We ran GLLB-SC on In4AlP5 (No. 44) (4 GPa) and found that its hole mass (harmonic mean over directions) is 0.254 m_e.
We ran r²SCAN on GeSiO4 (No. 150) (under biaxial strain of -0.8% in the (0001) plane) and found that its lattice constant a is 5.064 Å, its lattice constant c is 8.909 Å, its density is 2.765 g/cm³, its mean distance to the nearest neighbour is 1.659 Å, its shortest distance from Ge to its first shell of neighbours is 1.717 Å and its longest distance from Ge to its first shell of neighbours is 1.742 Å.
We ran r²SCANh on Cu2Sc2S3Se (No. 5) and found that its calculated smallest direct gap is 2.157 eV.
We ran HSE06@PBE on LaLuAl2O6 (No. 123) and found that its calculated smallest direct gap is 5.424 eV.
When Fe2N3 (No. 164) is calculated with PET-OMat-S (machine-learned potential), the formation energy is 0.25 eV per atom.
When CaO (under biaxial strain of +1% in the (001) plane) is calculated with PBE, the lowest optical phonon at the zone centre (negative if imaginary) is 234.8 cm⁻¹ and the mean electronic relative permittivity is 3.779. When unstrained CaO (Fm-3m) is measured, the electronic permittivity is 3.28 (square of refractive index, labelled sodium D line).
We ran PBEsol on Na3As (P63/mmc) and found that its lowest optical phonon at the zone centre (negative if imaginary) is 57.74 cm⁻¹.
When TiTaNbC3 (No. 156) is calculated with LDA, the volume is 10.5 Å³ per atom.
When ZrNbMoN3 (P21/m) (-1% uniaxial strain along [001]) is calculated with PBEsol, the longest distance from N to its first shell of neighbours is 2.247 Å and the mean transverse strain is 0.255 %.
We ran GFN1-xTB (tight binding) on Al4PAs3 (No. 38) (under biaxial strain of -2.4% in the (001) plane) and found that its energy relative to the unstrained cell is 7.095 meV/atom and its mean in-plane stress, positive in tension is -2.271 GPa.
When ZrSiC2 (No. 156) (P3m1 atomic arrangement with 38% mixed pairs) is calculated with PBE (remark: doubtful: it includes the strain energy of another functional's geometry), the formation energy is -0.04 eV per atom.
When ceria (CeO2) (Fm-3m) (+1.5% biaxial strain in the (111) plane) is calculated with PBEsol, the calculated smallest direct gap is 2.015 eV. When unstrained CeO2 (fluorite, Fm-3m) is measured, the smallest direct gap is 3.37 eV (powder, diffuse reflectance).
We ran LDA on L12 Fe3Au (remark: without LO-TO splitting) and found that its highest zone-center phonon frequency is 274 cm⁻¹.
When hexagonal La2O3 (P-3m1) (+3% biaxial strain in the (0001) plane) is calculated with revPBE, the static dielectric constant is 46.3. In experiments on unstrained La2O3 (P-3m1), the static permittivity is 30 (approximate value).
When BaCaTiO4 (No. 107) (biaxially strained by +1.6% in the (100) plane, cell otherwise fixed) is calculated with PBEsol, the calculated smallest direct gap is 2.019 eV.
We ran HSE06@PBE on Li2TaNbO6 (No. 148) (+0.75% [0001] uniaxial strain) and found that its calculated smallest direct gap is 4.851 eV.